First-principles data

## SrZn2GeP (space group I4mm)
optB88-vdW results
mean atomic volume: 21.6 Å^3/atom

## PdNi3 (space group I4/mmm, no. 139), lattice parameters set to Pt3Pd values
HSE results
density of states N(E) averaged over approximately EF ± 0.2 eV: 0.579 states/eV per atom
spin polarization P close to the Fermi level: -63.04 %
maximum local spin moment: 1.246 μB

## BeCdSi2As4 (space group I-4)
GGA-PBEsol results
elastic tensor component C13: 54.63 GPa
elastic tensor component C33: 112.7 GPa
elastic tensor component C44: 54.52 GPa
VRH Poisson's ratio: 0.258
longitudinal sound speed in the polycrystalline material: 5.282 km s⁻¹
S-wave velocity of the polycrystalline material: 3.016 km s⁻¹

## AlPdO2 (space group R-3m, no. 166)
MACE-MPA-0 (machine-learned potential) results
largest normal-mode wavenumber at the simulation cell's Brillouin-zone center: 568.6 cm-1

## MgPdF6 (space group R-3, no. 148), lattice parameters set to PdZnF6 values
r²SCAN results
lowest optical-branch frequency at the BZ center (negative for an imaginary mode): 141.7 cm-1

## In2Ga2P3Sb (space group Cmm2)
AK13 results
calculated band-gap energy: 1.00 eV

## CsAcF4 (space group P4/mmm), +2% uniaxial strain along [001]
r²SCAN results
a: 4.236 angstrom
c-axis length: 7.138 angstrom
mass density: 5.650 g/cm³
mean nearest-neighbour distance: 2.616 angstrom
shortest F–neighbor distance in the first coordination shell: 2.531 angstrom
maximum first-shell bond length around fluorine: 3.043 angstrom

## ZnBr3 (space group C2)
GGA-PBEsol results
compression modulus: 5 GPa

## 2H-tungsten disulfide
r²SCAN+rVV10 results
mass density: 7.566 g/cm³
mean nearest-neighbour distance: 2.409 angstrom
a: 3.173 angstrom
c-axis length: 12.48 angstrom
S-site bond length averaged over the 3 nearest neighbours: 2.409 angstrom
experiment: density 7.73 g/cm³, a = 3.154 Å (2H)

## AuAs (space group P-3m1, no. 164)
LDA results
calculated band-gap energy: 0.00 eV

## Ag2RuSc3 (space group P4/mmm, no. 123), uniaxial strain ∥ [001]: -1%
HSE results
mean atomic volume: 18.8 Å^3/atom

## ZnCdHg2SeTe3 (space group Pmm2)
LDA results
remark: without LO-TO splitting
ω_max(Γ): 186 cm-1

## Ta2AlC (space group R3m)
WC results
density of states N(E) averaged over approximately EF ± 0.2 eV: 0.332 states/eV per atom
⟨vF⟩: 5.685 10⁵ m/s

## Na2BeGeSe3S (space group P1), +1.5% biaxial strain in the (001) plane, other dimensions held
r²SCAN results
strain-induced change in total energy: 3.260 meV atom⁻¹
mean biaxial stress (tension positive): 1.349 GPa

## AlGa3PAs3 (space group Pmm2, no. 25)
GGA-PBEsol results
lowest optical-branch frequency at the BZ center (negative for an imaginary mode): 66.99 cm-1

## MgPb3Se2Te2 (space group R3m, no. 160)
PET-MAD-S 1.6 (machine-learned potential) results
Voigt–Reuss–Hill shear modulus: 20.65 GPa
E_VRH: 53.43 GPa
elastic tensor component C11: 67.70 GPa
elastic tensor component C12: 30.04 GPa
elastic tensor component C13: 32.75 GPa
elastic tensor component C33: 62.02 GPa

## GaAlIn2Se4 (space group Cm, no. 8)
HSE results
calculated minimum direct band gap: 1.676 eV

## dicobalt silicide (Co2Si) (space group P-62m, no. 189)
GGA-PBEsol results
formation enthalpy: -0.40 eV/atom
experiment: Co2Si (Pnma): formation enthalpy -27.6 kcal/mol (298 K, listed as formation energy)

## Fe3V (space group I4/mmm, no. 139)
MACE-MPA-0 (machine-learned potential) results
formation enthalpy: -0.03 eV/atom

## Ag3Pt5 (space group Cmmm, no. 65)
GGA-PBEsol results
compression modulus: 214 GPa

## titanium orthosilicate (TiSiO4) (space group I-4m2, no. 119)
AM05 results
lowest optical-branch frequency at the BZ center (negative for an imaginary mode): 242.5 cm-1

## GaIn2Y2N5 (space group R-3m, no. 166)
HSE results
calculated minimum direct band gap: 2.383 eV

## PdYBa2O6 (space group Fm-3m, no. 225)
vdW-DF3-opt1 results
density of states N(E) averaged over approximately EF ± 0.2 eV: 0.824 states/eV per atom

## beryllium selenide (BeSe) (space group P4_2/mnm, no. 136), [001] axis strained by +2%, remaining dimensions unchanged
GGA-PBEsol results
remark: without LO-TO splitting
ω_max(Γ): 552 cm-1
experiment: BeSe (F-43m): highest zone-centre phonon 501 cm⁻¹ (film, Raman scattering)